Benchmark for hexagonal Laves phase WBe2

Density
- experiment: 10.744 g/cm³ (X-ray density)
- calculated, DFT (PBE): 10.65 g/cm³
- calculated, DFT (PBEsol): 10.87 g/cm³
- calculated, DFT (r2SCAN): 10.75 g/cm³

Lattice constant c
- experiment: 7.28 Å (C14)
- experiment: 7.3 Å (powder X-ray diffraction)
- experiment: 7.27 Å (MgZn2 type (C14))
- experiment: 7.285 Å (hexagonal)
- calculated, DFT (r2SCAN): 7.304 Å

Electron-phonon coupling
- experiment: 0.44 (polycrystal, by McMillan's formula, McMillan formula with Tc = 1.05 K)
- calculated, DFT (PBEsol): 0.532
- calculated, DFT (r2SCAN): 0.605

Lattice constant a
- experiment: 4.44 Å (MgZn2 type (C14))
- calculated, DFT (r2SCAN): 4.441 Å